{"formula": "Ti₄MoCo", "sg": "#65", "xc": "PBEsol", "Debye characteristic temperature from elastic data [K]": 398.0}
{"formula": "KBiSSe", "sg": "#160", "case": "R3m ordering, 50% unlike pairs", "xc": "PET-OMAD-S+D3(BJ) (machine-learned potential)", "Debye characteristic temperature from elastic data [K]": 230.9}
{"formula": "ordered La₄BiTe₂Se₀.₅S₀.₅", "sg": "#12", "xc": "PBEsol", "Debye characteristic temperature from elastic data [K]": 218.6}
{"formula": "HfIrSi", "sg": "Pnma", "xc": "PBEsol", "Debye characteristic temperature from elastic data [K]": 389.3, "lab value": "Debye temperature = 325 K (polycrystal, calorimetric, T³ term of the normal-state heat capacity below 5 K)"}
{"formula": "LaRuGeSi", "sg": "#11", "xc": "HSE06", "Debye characteristic temperature from elastic data [K]": 369.7}
{"formula": "TiAg", "sg": "P4/mmm", "xc": "SG4", "Debye characteristic temperature from elastic data [K]": 296.5}
{"formula": "Cd₃Be₂Se₅", "sg": "#44", "xc": "PBEsol", "Debye characteristic temperature from elastic data [K]": 248.0}
{"formula": "Cd2MgS3", "sg": "Cc", "xc": "r²SCAN", "Debye characteristic temperature from elastic data [K]": 250.3}